Simulation summary

LDA+SOC run on LiPRhSc (F-43m) finished: hole effective mass m_h* harmonically averaged over directions = 0.354 m₀
r2SCAN run on In4AlGaAs4Sb2 (P1) finished: calculated smallest direct gap = 0.162 eV
PET-OMat-S (machine-learned potential) run on Ag5AuHf6 (Cmm2) finished: bulk elastic modulus = 116 GPa
AM05 run on Cl6NbRb (R-3), at 8 GPa finished: relative permittivity ε_r (electronic contribution, averaged over directions) = 5.037, orientationally averaged refractive index in the long-wavelength limit = 2.244, extraordinary minus ordinary refractive index = -0.004
r2SCAN run on AlN (P42/mnm) finished: elastic stiffness coefficient c33 = 432.8 GPa, elastic stiffness coefficient c44 = 111.7 GPa, polycrystalline Poisson's ratio ν (Hill average) = 0.271, empirically estimated Vickers hardness = 16.33 GPa, polycrystalline longitudinal sound velocity = 10.46 km s⁻¹, polycrystalline shear wave velocity = 5.860 km s⁻¹; vs experimental value: AlN (P63mc): longitudinal speed of sound = 10.45 km/s (ceramic, sintered, 1-2% porosity, typical value), transverse speed of sound = 6280 m/s (ceramic); AlN (hexagonal, P63mc): Poisson's ratio = 0.25 (ceramic), Knoop hardness = 1230 kgf/mm² (load 1 kgf)
r2SCAN run on Al2Au5Zn (Cmmm) finished: calculated band gap = 0.0 eV
HSE06 run on NiRh2Ti (P4/mmm) finished: ΔE_f = -0.7 eV atom⁻¹
PBEsol run on 8H-SiC (P63mc), at 4 GPa finished: volume = 10 Å³/atom; vs experimental value: SiC (8-layer polytype, P63mc) at ambient pressure: volume = 10.34 Å³/atom (diffraction)
WC run on Ge2Si3Sn3 (P3m1) finished: electronic density of states near the Fermi level (within about 0.2 eV) = 0.179 states/eV per atom
r2SCAN+SOC run on Ni3Pd (I4/mmm) finished: electronic density of states near the Fermi level (within about 0.2 eV) = 1.303 states/eV per atom, largest local magnetic moment (spin contribution) = 0.824 Bohr magnetons, maximum magnitude of the site-projected orbital moment = 0.060 Bohr magnetons
PBEsol run on AlNaSe2 (R3m) finished: volume = 21 Å³/atom; vs experimental value: AlNaSe2 (C2/c): volume = 24.88 Å³/atom (diffraction)
PET-OMAD-S (machine-learned potential) run on Ga3Al2BAs6 (P3m1), +1.6% biaxial strain in the (0001) plane finished: lowest ω_opt(Γ) (< 0 if imaginary) = 39.41 1/cm